Simulation summary

formula & symmetry & case & observed & theory & cell volume per atom [A^3/atom] \\
\hline
In$_{2}$CO & R$\bar{3}$m & -1.6% [0001] uniaxial strain & - & SevenNet-l3i5 (machine-learned potential) & 14 \\
ordered TlCl$_{0.75}$Br$_{0.25}$ & Pmmm & - & - & DFT (PBE) & 31 \\
Pb$_{2}$ZrTiO$_{6}$ & P4/mmm & - & - & DFT (PBE) & 14 \\
Al8AsPSb6 & Amm2 & - & - & DFT (r2SCAN) & 27 \\
Fe7Co & C2/m & +3% uniaxial strain along [001] & - & MACE-MPA-0 (machine-learned potential) & 12 \\
NbSe2F & P4/mmm & - & - & DFT (LDA) & 24 \\
Y4Pd4AlBi & P4/m & -1.5% uniaxial strain along [100] & - & PW91 & 22 \\
CoSb3 & Im-3 & +1.5% uniaxial strain along [111] & unstrained CoSb3 (Im-3): volume 23.05 Å³/atom (diffraction) & MACE-MPA-0 (machine-learned potential) & 24 \\
YScFe$_{4}$ & F$\bar{4}$3m & biaxially strained by -0.5% in the (001) plane & - & SevenNet-l3i5 (machine-learned potential) & 15 \\
Al$_{4}$P$_{2}$AsSb & Cm & +3% [010] uniaxial strain & - & DFT (PBE) & 24 \\
MgIn & Pm-3m & - & MgIn (P4/mmm): volume 23.03 Å³/atom (diffraction) & SevenNet-0 (machine-learned potential) & 24 \\
Y$_{2}$Sc$_{3}$Al$_{2}$N$_{7}$ & R3m & - & - & DFT (PBEsol) & 11 \\